crystal & space group & system & method & remark & average volume per atom [A^3/atom] & experimental value \\
\hline
ordered NbMo0.5W0.5PtAl5 & Fmm2 & under 5 GPa pressure & r²SCAN & - & 14.8 & - \\
1T-phase WSe2 & - & - & r2SCAN+D3(BJ) & - & 20.6 & WSe2 (P63/mmc): volume = 20.26 Å³/atom (diffraction) \\
W18O49 & P2/m & -0.75% equibiaxial strain in (001) & r2SCAN+SOC & - & 13.0 & unstrained W18O49 (P2/m): volume = 13.13 Å³/atom (diffraction) \\
ordered K0.5Li0.5Sn2Br5 & I422 & - & optB88-vdW & - & 31.2 & - \\
PuCoC2 & Amm2 & +1.5% equibiaxial strain in (001) & vdW-DF2 & - & 13.7 & - \\
K2CuAuC4 & P4/mmm & - & PBEsol & - & 22.3 & - \\
Pt4In3Ge & I4/mmm & - & r²SCAN & - & 17.3 & - \\
Ni3ZnO7 & R-3 & +2% equibiaxial strain in (0001) & HSE06 & - & 10.3 & - \\
Sr2Ca2Sb2Se & I4/mmm & at 1 GPa & PBEsol & - & 32.9 & - \\
C10Br8N2 & P21/c & under 2 GPa pressure & r2SCAN+D3(BJ)-ATM & - & 18.4 & - \\
SrW2O6 & P-31m & - & PBEsol & - & 14.2 & - \\
BaBi & P63/mmc & - & PBEsol & - & 43.5 & - \\
Ca2Fe2N3 & C2/m & uniaxially strained by -1.6% along [010] & r²SCAN & - & 12.2 & - \\
ReGe & P213 & - & PBEsol & - & 14.6 & - \\
Ba3Y2MoO9 & P-3m1 & - & PET-OMat-S (machine-learned potential) & - & 15.9 & - \\
LaAg2Si2 & I4/mmm & - & SCAN+rVV10 & - & 19.3 & volume = 19.63 Å³/atom (diffraction) \\
CrFeCo4Al2 & R-3m & - & SevenNet-0 (machine-learned potential) & - & 11.6 & - \\
KNaBeGeCl6 & R3 & -2% equibiaxial strain in (0001) & HSE06 & - & 29.1 & - \\
Cd4MgO5 & R3m & at 8 GPa & PBEsol & - & 14.4 & - \\
Zr2VMnGe2 & P-4m2 & - & PBEsol & doubtful & 16.2 & - \\
Cd2HgS3 & Cc & - & PET-OMat-S (machine-learned potential) & - & 26.4 & - \\
Ba2LuRuO6 & Fm-3m & started as P-1 & MACE-MPA-0 (machine-learned potential) & not the ground state & 14.6 & volume = 14.15 Å³/atom (diffraction) \\
Pb2RuTaO6 & P4/mmm & +1% equibiaxial strain in (110) & r²SCAN & - & 13.1 & - \\
Au5AgSb & P4/mmm & -3% biaxial strain in the (100) plane & vdW-DF & - & 21.1 & - \\
Y4Ru2NiGa & R-3m & - & PBEsol & - & 19.6 & - \\
WC & P4/nmm & +0.75% biaxial strain in the (100) plane & PET-OMAD-S (machine-learned potential) & - & 10.3 & unstrained WC (P-6m2): volume = 10.38 Å³/atom (diffraction) \\
rammelsbergite (NiAs2) & - & +0.75% equibiaxial strain in (001) & r2SCAN+rVV10 & - & 16.2 & unstrained NiAs2 (Pnnm): volume = 16.29 Å³/atom (diffraction) \\
NbV5 & Cmmm & -1% equibiaxial strain in (001) & r²SCAN & - & 14.0 & - \\
GeIn2S2Te2 & Pmm2 & under 0.5 GPa pressure & PBEsol & - & 25.0 & - \\
ordered Si0.5Sn0.5 & P3m1 & - & PBEsol & - & 26.9 & - \\
LaIrPdSb2 & P4/nmm & uniaxially strained by -3% along [001] & PET-OMAD-S (machine-learned potential) & - & 21.9 & - \\
hexagonal diamond Sn & P63/mmc & - & r²SCAN & - & 35.3 & Sn (I41/amd): volume = 27.06 Å³/atom (298 K, diffraction) \\